Formula  Space group  Case  Method  Remark  Result  observed
tetragonal Hf1 Nb1 O4  I41/amd, #141  -  SevenNet-0 (machine-learned potential)  -  formation energy -2.88 eV atom⁻¹  -
tetragonal Nb1 O6 Ru1 Sr2  I4/m, #87  (001) in-plane biaxial strain of +0.8%  MACE-MPA-0 (machine-learned potential)  -  strain energy Es 1.146 meV/atom; mean in-plane normal stress in the tension-positive convention 1.716 GPa  -
cubic Al1 Ge2 O6 Ta1  Fm-3m, #225  in the ScGe2TaO6 lattice  AM05  -  computed lowest direct bandgap 1.755 eV  -
F1 H6 P1 Si1  -  sheet  PBEsol  doubtful  EA 2.35 eV  -
orthorhombic Mo1 N2 W1  Pmc21, #26  (100) in-plane biaxial strain of +3%  PBE  -  density of electronic states g(E) within roughly 0.2 eV on either side of the Fermi level 0.463 states/eV per atom  -
orthorhombic Ba1 Bi2  Cmcm, #63  -  BLYP  -  lowest zone-center optical phonon frequency (negative if imaginary) -71.34 1/cm  -
14H-SiC  -  (0001) in-plane biaxial strain of -3.6%  WC  -  average electron effective mass 0.51 mₑ  unstrained SiC (phase not stated): electron mass 0.6 m_e
ThIr  Cmcm  -  r²SCAN  -  bulk modulus B0 140 GPa  -
SbInSe2Te  -  sheet, +2% biaxial strain in its plane  PBEsol  -  EA 5.18 eV  -
PbRuO2S  P4/mmm  -  PBEsol  -  density of electronic states g(E) within roughly 0.2 eV on either side of the Fermi level 0.688 states/eV per atom  -
monoclinic Ag4 Ni1 Pd1 Sn2  Pm, #6  (001) in-plane biaxial strain of +1%  SevenNet-0 (machine-learned potential)  -  volume 17.7 Å³/atom  -
B2 CoAl  -  under 20 GPa  EAM (force field)  -  volume 11.8 Å³/atom  -
rhombohedral C2 Ge1 Si11  R3m, #160  (0001) in-plane biaxial strain of +1.2%  PBE  -  density of electronic states g(E) within roughly 0.4 eV on either side of the Fermi level 0.080 states/eV per atom  -
rutile HfO2  P42/mnm, #136  -  PBEsol  -  mass per unit volume 9.335 g/cm³; average nearest-neighbor distance 2.084 Å; a 4.830 Å; unit-cell parameter c 3.210 Å; shortest Hf–X distance (X any atom) 2.084 Å  HfO2 (tetragonal, P42/nmc): density 10 g/cm³ (high-temperature form)
A15 Zr3Au  -  (110) in-plane biaxial strain of +1%  PBE  -  volume 21.3 Å³/atom  unstrained Zr3Au (Pm-3n): volume 20.64 Å³/atom (diffraction)
hexagonal Nb1 Se4 W1  P-6m2, #187  uniaxial [1-100] strain of -4.5%  r²SCAN+rVV10  -  density of electronic states g(E) within roughly 0.2 eV on either side of the Fermi level 0.441 states/eV per atom; strain energy Es 22.58 meV/atom; uniaxial stress (tension positive) -7.473 GPa  -
tetragonal Ge1 Hf2 O8 Si1  I-4, #82  -  PBEsol  without LO-TO splitting  top zone-centre optical mode 850 1/cm  -
Sr2PbTiO6  P4mm  -  PBEsol  -  average electron effective mass 0.30 mₑ  -
AlInGa4As6  Cm  +1.2% biaxial strain in the (001) plane  MACE-MPA-0 (machine-learned potential)  -  volume 25.0 Å³/atom  -
rhombohedral Al1 Ga1 Sb2  R3m, #160  (0001) in-plane biaxial strain of +1.2%  PET-OMAD-S (machine-learned potential)  -  volume 29.4 Å³/atom  -
trigonal B2 Ga1 N2 P1  P3m1, #156  under 10 GPa  PBEsol  -  orientationally averaged effective hole mass (harmonic average) 0.370 mₑ  -
AgTaO3  Pm-3m  -3% biaxial strain in the (001) plane, other dimensions held  PBEsol  -  computed E_gap 1.65 eV  -
tetragonal Fe2 S1 Se1  P4mm, #99  -  LDA  doubtful  stiffness matrix element C13 19.34 GPa; stiffness matrix element C33 38.25 GPa; stiffness matrix element C44 7.95 GPa; Poisson's ratio (Voigt–Reuss–Hill average) 0.273  -
C15 LaNi2  Fd-3m  -0.5% biaxial strain in the (110) plane  PBE  -  volume 16.6 Å³/atom  unstrained LaNi2 (Fd-3m): volume 15.86 Å³/atom (diffraction)
monoclinic Ge4 S1 Se2 Te1  Pm, #6  (001) in-plane biaxial strain of +0.75%  HSE06  -  computed E_gap 1.21 eV  -
tetragonal In1 Mo1 S8 Sn1 Y1  I-4m2, #119  -  PET-MAD-S 1.6 (machine-learned potential)  -  lowest zone-center optical phonon frequency (negative if imaginary) -70.84 1/cm  -
hexagonal BaZrSe3  P63/mmc  -  PW91  doubtful: it includes the strain energy of another functional's geometry  formation energy -1.64 eV atom⁻¹  -
vacancy-ordered double perovskite Cs2TeCl6  Fm-3m, #225  under 2 GPa  PBE  -  volume 30.2 Å³/atom  Cs2TeCl6 (Fm-3m) at ambient pressure: volume 31.69 Å³/atom (diffraction)
LuYSn6  P4/mmm  -  PBE  -  formation energy -0.38 eV atom⁻¹  -
cubic Ge3 Si5  P-43m, #215  (111) in-plane biaxial strain of -2.4%  GW (G0W0@PBE)  -  computed E_gap 0.69 eV  -
hexagonal C12 Hg1 Li1  P6/mmm, #191  -  GFN1-xTB (tight binding)  -  stiffness matrix element C33 27.08 GPa; stiffness matrix element C44 1.15 GPa; Poisson's ratio (Voigt–Reuss–Hill average) 0.253  -
monoclinic Hf1 O4 Si1  P2, #3  -  HSE06@PBE  -  computed lowest direct bandgap 6.418 eV  -